Q: What does HSE give for V2Rh2Ge9 in #44?
A: The calculated least direct gap is 0.99 eV, the density is 6.23 g/cm³ and the energy above competing phases is 168 meV/atom.

Q: What does r2SCAN+D4 give for 2H-WS2 in #194 (temperature: 300)?
A: The lattice thermal conductivity along c at 300 K by the Boltzmann equation in r2SCAN is 2.97 W/(m K) and the rise in the lattice thermal conductivity in r2SCAN with dispersion forces at 300 K with one isotope of each element is 35.6 %.
Experiment gives WS2 (P63/mmc) a thermal conductivity of 2.9 W/(m K) (along c, 295 K, frequency-domain thermoreflectance).